r²SCAN predicts that La2Rh2PdGe3 in Amm2 has a heat of formation of -1.02 eV atom⁻¹.

PET-OMat-S (machine-learned potential) gives Mg1 Nb6 Pd3 in Amm2 a minimum optical phonon frequency ω_min at the Γ point (imaginary modes negative) of 51.94 1/cm.

optB88-vdW gives zinc zirconate in Pnma an electron effective mass m* of 0.44 m₀.

r²SCAN predicts that Magnéli phase V₈O₁₅ (uniaxially strained by +0.75% along [010]) has a V/N of 9.9 Å³ per atom. When unstrained V8O15 (P-1) is measured, the volume is 9.90 Å³/atom (diffraction).